DFT results

SrHf2CoP4 [P3m1]; r2SCAN; average volume per atom 19.3 A^3/atom
Ba₂Zn₅Mn₂As₂Te₄Se₂ [P-4m2]; r2SCAN+rVV10; total magnetic moment per atom 0.00 Bohr magnetons per atom
BaSc2O4 [Fd-3m]; PBEsol; crystallographic density Dx 4.68 g/cc; signed distance to the hull of all other phases (positive above) 104 meV per atom
Fe2O3 [C2/m]; harmonic phonons (r2SCAN+U+rVV10, with PBEsol+U's Born charges); r2SCAN+U frequency of the lowest zone-center optical mode (imaginary reported as negative) 96 1/cm; r2SCAN+U wavenumber of the highest optical mode at Γ excluding the non-analytical term 572 1/cm; lowest phonon frequency at cell-doubling wave vectors (r2SCAN+U, negative if imaginary) -66 1/cm; lowest phonon frequency ω_min in r2SCAN+U (negative if imaginary, otherwise set to 0) -66 1/cm; upper limit of the r²SCAN+U phonon spectrum 707 1/cm [experimental value: Fe2O3 (corundum-type alpha, R-3c): highest zone-centre phonon 610 cm⁻¹ (powder, Raman spectroscopy)]